Formula; Functional; Result; experimental value
eta-carbide-type Ni2Ti4O; GGA-PBEsol; lattice constant a 11.182 Å; a = 11.328 Å (X-ray and neutron powder diffraction)
AlB2-type tantalum diboride; PBE+D3; "lattice constant a 3.076 Å; lattice parameter c 3.291 Å"; a = 3.09, c = 3.28 Å (C32)